trigonal Ga2In4SSe5 (No. 156), at 8 GPa / rev-vdW-DF2 / volume: 23.3 Å³ per atom
monoclinic MnNi10 (No. 12), +1.2% uniaxial strain along [010] / PBEsol+DMFT / computed band gap: 0.00 eV
orthorhombic Al2CoNi (No. 51), -1% biaxial strain in the (010) plane / r²SCAN / computed band gap: 0.00 eV
trigonal Ba3O6RuSb2 (No. 164) / CHGNet 0.3.0 (machine-learned potential) / volume: 18.5 Å³ per atom
rhombohedral Au2La3 (No. 167) / PET-OMAD-S (machine-learned potential) / lowest optical phonon at the zone centre (negative if imaginary): 30.15 cm⁻¹
trigonal ordered In0.25Ga0.75P (No. 156) / r²SCAN / volume: 21.5 Å³ per atom
HgInAs (C2/m) / r²SCAN / density of states within about 0.2 eV of the Fermi level: 0.351 states/eV per atom
tetragonal BGeLiS4 (No. 82), I-4 order with 78% unlike pairs / GGA-PBEsol / formation energy: -0.61 eV per atom
orthorhombic iridium monosilicide, +1.5% biaxial strain in the (001) plane, other dimensions held / r²SCAN / mean distance to the nearest neighbour: 2.418 Å / shortest distance from Ir to its first shell of neighbours: 2.418 Å / longest distance from Ir to its first shell of neighbours: 2.597 Å
trigonal AgMo2O8Sc (No. 164) / r2SCAN+rVV10 / formation energy: -2.26 eV per atom
monoclinic silicon(IV) fluoride (No. 15) / LDA (remark: doubtful) / hole mass (harmonic mean over directions): 6.852 m_e
pyrite-type GeN2, -1% uniaxial strain along [111] / GW (G0W0@r2SCAN) / onset of strong absorption (10 per μm): 5.116 eV / reflectance at 589 nm: 17.62 % / refractive index at 589 nm: 2.447 / extinction coefficient at 589 nm: 0.000 / refractive index at 193 nm: 3.078 / extinction coefficient at 193 nm: 0.441
orthorhombic phosphoryl tribromide (No. 39) / HSE06+D3 / electron effective mass: 1.76 electron masses
rhombohedral ordered Zr0.5Ti0.5O2 (No. 166) / r2SCANh / computed smallest direct gap: 3.107 eV; vs measured: Zr0.5Ti0.5O2 (alloy, Pbcn): band gap = 3.65 eV (diffuse reflectance at room temperature)
tetragonal Li10P2Se12Si (No. 105), +0.5% uniaxial strain along [100] / HISS / computed band gap: 2.88 eV
monoclinic BiIn5Se9 (No. 8) / HSE06+D3(BJ) / computed band gap: 1.36 eV
orthorhombic B4N3P (No. 38) / vdW-DF2 / formation energy: -0.49 eV per atom
tetragonal Ag5Cu3 (No. 123) / EAM (force field) / lowest optical phonon at the zone centre (negative if imaginary): 50.54 cm⁻¹
LuLi6Se8 (Fm-3m) / GGA-PBEsol (remark: without LO-TO splitting) / highest zone-center phonon: 421 cm⁻¹
tetragonal BaO12Sn4SrTi2 (No. 107), +1% biaxial strain in the (001) plane / GGA-PBEsol / strain normal to the (001) plane: -1.525 %
orthorhombic Ge6Ta2Ti (No. 21), +2.4% uniaxial strain along [001] / r²SCAN (remark: doubtful) / energy relative to the unstrained cell: 9.370 meV/atom
FeCo10Ni (Pmm2), at 10 GPa / r²SCAN / magnetic moment: 1.68 μB per atom
tetragonal CsHI2 (No. 140), -1% uniaxial strain along [100] / LDA / volume: 37.5 Å³ per atom
Mn2STe (Pmc21) / r²SCAN / volume: 27.0 Å³ per atom